formula & space group & case & functional & remark & result & experiment \\
\hline
tetragonal Fe$_{2}$Ge$_{3}$ & P$\bar{4}$c2 & - & r2SCAN meta-GGA & - & a-axis lattice constant 5.486 Å; lattice constant c 8.887 Å & a = 5.585, c = 8.94 Å \\
Zr3RuZn2 & P4/mmm & - & r2SCAN meta-GGA & - & a-axis lattice constant 3.298 Å; lattice constant c 9.920 Å; theoretical density 7.780 g cm⁻³; mean nearest-neighbour distance 2.848 Å; average distance between Zn and its 8 nearest neighbours 2.874 Å & - \\
hexagonal ScGaAl & P$\bar{6}$m2 & Zn-for-Ga substitution (Zn$_{\mathrm{Ga}}$), site fraction 1/12 & r2SCAN meta-GGA & - & a-axis lattice constant 4.350 Å; lattice constant c 3.241 Å; average distance from the impurity site to the 3 nearest atoms 2.480 Å; change in cell volume per atom -0.073 % & - \\
monoclinic Ge$_{9}$Si$_{5}$ & Cm & Al-for-Ge substitution (Al$_{\mathrm{Ge}}$) (site 2 of 9), site fraction 1/27 & r2SCAN meta-GGA & - & a-axis lattice constant 6.841 Å; b 3.949 Å; lattice constant c 22.66 Å; average distance from the impurity site to the 4 nearest atoms 2.442 Å; change in cell volume per atom 0.197 % & - \\
Cd5Zn2STe6 & P1 & - & r2SCAN meta-GGA & - & a-axis lattice constant 4.475 Å; b 7.725 Å; lattice constant c 13.45 Å & - \\
triclinic H$_{2}$InAsO$_{5}$ & P$\bar{1}$ & Sn-for-As substitution (Sn$_{\mathrm{As}}$), site fraction 1/4 & HSE06 hybrid DFT & - & a-axis lattice constant 5.631 Å; b 5.751 Å; lattice constant c 6.937 Å; average distance from the impurity site to the 4 nearest atoms 1.945 Å; change in cell volume per atom 3.061 % & - \\
BaMg & P4/mmm & - & DFT (PBEsol) & doubtful: the k-mesh, or the interpolation on it, may be too coarse & a-axis lattice constant 4.294 Å; lattice constant c 4.256 Å & - \\
orthorhombic Pb$_{2}$TiSnO$_{6}$ & Pmm2 & - & HSE06 hybrid DFT & - & a-axis lattice constant 3.993 Å; b 7.924 Å; lattice constant c 4.180 Å; theoretical density 8.498 g cm⁻³; mean nearest-neighbour distance 2.039 Å; average distance between Sn and its 6 nearest neighbours 2.056 Å & - \\